Calculations on YPd2Al intermetallic (#194) (at p = 12 GPa) with HSE12 yield a cell volume per atom of 17.1 Å³ per atom.
Calculations on niobium disulfide (#166) (at p = 1.5 GPa) with LDA (remark: without LO-TO splitting) yield a highest phonon wavenumber at q = 0 (without LO–TO splitting) of 413 cm^-1. Experiment gives NbS2 (3-layer polytype, R3m) at ambient pressure a highest zone-centre phonon of 450 cm⁻¹ (Raman spectroscopy).
Calculations on HfVSi2O7 (#5) (at p = 1.5 GPa) with HSE06 yield a maximum atom-resolved spin moment of 2.428 μ_B.
With rVV10, we obtain for solid hydrogen peroxide (HO) (P41212) (at 6 GPa) a cell volume per atom of 6.6 Å³ per atom. Experimentally, HO (P41212) at ambient pressure has a volume of 8.24 Å³/atom (diffraction).
With PBEsol, we obtain for Cu2InBTe4 (I-4) a formation energy of 0.00 eV/atom.
Calculations on ZrTiN2 (Pmmn) with PBEsol yield a density of electronic states g(E) within roughly 0.2 eV on either side of the Fermi level of 0.376 states/eV per atom, a G_H of 170.2 GPa, a Young's modulus E in the Hill approximation of 423.4 GPa, a Poisson's ratio (Voigt–Reuss–Hill average) of 0.244, a longitudinal acoustic velocity (polycrystalline average) of 8.770 km/s and a transverse wave speed c_T in a polycrystalline solid of 5.105 km/s.
With r2SCAN, we obtain for the cadmium tin telluride Cd4SnTe5 (#139) a cell volume per atom of 28.8 Å³ per atom.
Calculations on tantalum pentoxide (#65) with DD-RSH-CAM+SOC yield a computed minimum direct band gap of 5.335 eV. Experiment gives Ta2O5 (Amm2) a band gap of 4.0 eV (powder, diffuse reflectance).
Calculations on ordered Rb0.75K0.25H (#221) with HSE06 yield a cell volume per atom of 26.3 Å³ per atom.
Calculations on Ba4Sr6PdPt (C2/m) with PET-OMAD-S (machine-learned potential) yield a bulk modulus B of 13 GPa.
Calculations on SrCaI2Br2 (#2) with r2SCAN yield a computed E_gap of 3.93 eV.
With HISS+SOC, we obtain for Sr3CaMg2 (P4/mmm) (on the lattice of Ba3CaMg2) a density of electronic states g(E) within roughly 0.2 eV on either side of the Fermi level of 0.887 states/eV per atom.
Calculations on Pt3Pd3Ag3InGa2 (#35) with PBEsol yield a bulk modulus B of 168 GPa.
Calculations on CaCdOTe (#186) with r2SCAN (remark: doubtful) yield a mean clamped-ion dielectric constant of 5.952 and an orientationally averaged refractive index in the long-wavelength limit of 2.440.
Calculations on MgPd5 intermetallic (#189) with HSEsol yield a cell volume per atom of 14.7 Å³ per atom.
With HSE12s, we obtain for TaNi2In intermetallic (#225) a softest optical mode frequency at q = 0 (negative if unstable) of 154.7 cm^-1.
Calculations on Sr3AsBr3 (Pm-3m) with r2SCAN yield a cell volume per atom of 35.0 Å³ per atom.
Calculations on ZrGeO4 (I41/a) (+1.5% biaxial strain in the (001) plane) with HSE06 yield a strain along the (001) plane normal of -1.264 %.
With PBEsol, we obtain for the zirconium zinc phosphide Zr6Zn2P (#189) a softest optical mode frequency at q = 0 (negative if unstable) of 85.88 cm^-1.
With r2SCAN, we obtain for wurtzite MgTe (P63mc) (+3% shear strain between [11-20] and [0001]) a softest optical mode frequency at q = 0 (negative if unstable) of 41.92 cm^-1, a Tr(κ_L)/3 at 300 K of 15.59 W/m-K, an in-plane (⊥ c) lattice thermal conductivity at 300 K of 14.88 W/m-K, a lattice contribution to the c-axis thermal conductivity at 300 K of 17.02 W/m-K and an average lattice thermal conductivity of the isotopically pure crystal at 300 K of 16.50 W/m-K.
Calculations on HgZn3S3Te (#160) with r2SCAN yield a cell length a of 3.980 Å, a lattice parameter c of 40.29 Å, a calculated density of 5.593 g/cm3 and a mean NN distance of 2.410 Å.
With PBEsol, we obtain for the niobium cobalt germanide NbCoGe (#186) a bulk modulus B of 190 GPa.
With HSE06, we obtain for the cesium lithium molybdenum fluoride Cs2LiMoF6 (#225) a calculated density of 4.850 g/cm3, a mean NN distance of 2.295 Å, a cell length a of 8.711 Å and an average Li-site bond length (6 nearest neighbors) of 2.284 Å.
With r²SCAN+D3(BJ), we obtain for Au4S4I3Br (#1) a harmonic mean of the directional hole effective masses of 1.051 m0, an ω_max(Γ) of the simulation cell of 409.0 cm^-1 and an alloy formation enthalpy from the P-1 parent compounds AuSBr and AuSI of 0.881 meV per atom.
Calculations on TiCu2Ga intermetallic (#123) with SevenNet-l3i5 (machine-learned potential) yield a softest optical mode frequency at q = 0 (negative if unstable) of 109.4 cm^-1.
With vdW-DF-cx, we obtain for the lithium barium antimonide Li4BaSb2 (#166) a computed minimum direct band gap of 1.117 eV.
With PBEsol, we obtain for Y3SbTe2 (#71) a cell volume per atom of 28.3 Å³ per atom.
With PBEsol, we obtain for the vanadium ruthenium silicide VRuSi (#107) a formation energy of -0.53 eV/atom.
With HSEsol, we obtain for the cadmium lead tin telluride CdPb3Sn2Te6 (#6) (at p = 3 GPa) a computed E_gap of 0.00 eV.
With r2SCAN, we obtain for the magnesium nickel phosphide MgNi2P2 (#139) a cell volume per atom of 13.1 Å³ per atom.
Calculations on the beryllium magnesium telluride BeMg3Te4 (#8) with SevenNet-l3i5 (machine-learned potential) yield a cell volume per atom of 31.5 Å³ per atom.
Calculations on ordered Zn0.5Cd0.5Te (#115) with LDA yield an alloy formation enthalpy from the F-43m parent compounds CdTe and ZnTe of 10.57 meV per atom.